{"compound": "LaYO2H2", "space_group": "P-4m2, tetragonal", "system": "m/n superlattice, m = 1, n = 1", "method": "PBEsol", "static dielectric constant": 17}
{"compound": "zinc-blende SiGe", "space_group": "F-43m", "system": "+1.2% biaxial strain in the (110) plane", "experimental value": "Si0.5Ge0.5 (diamond-type random alloy, Fd-3m): highest zone-centre phonon 490 cm⁻¹ (film, 300 K, Raman scattering)", "method": "GFN1-xTB (tight binding)", "remark": "without LO-TO splitting", "highest optical phonon frequency at Γ [cm-1]": 327}
{"compound": "Ta2WB6", "space_group": "R-3m, rhombohedral", "method": "HSE06", "average volume per atom [Å³ per atom]": 9}
{"compound": "C16 NiZr2", "method": "PBEsol", "electronic density of states near the Fermi level (within about 0.4 eV) [states/eV per atom]": 1.104, "highest phonon frequency at q = 0 for the cell used in the calculation [cm-1]": 225.6}
{"compound": "Ni2CuIn", "space_group": "P4/mmm, tetragonal", "system": "at the lattice parameters of Pd2CuIn", "method": "OFR2", "net magnetic moment μ [μB per atom]": 0.0}
{"compound": "Mo2WSe6", "space_group": "Cm, monoclinic", "system": "under 1.5 GPa", "method": "rVV10", "lowest zone-centre optic mode frequency (negative when imaginary) [cm-1]": 107.9}
{"compound": "Cs2SrOsO6", "space_group": "Fm-3m, cubic", "method": "HSEsol", "average volume per atom [Å³ per atom]": 16}
{"compound": "Mn4Fe2GeSi", "space_group": "P-4m2", "system": "at 16 GPa", "method": "r2SCAN", "remark": "doubtful", "average volume per atom [Å³ per atom]": 11}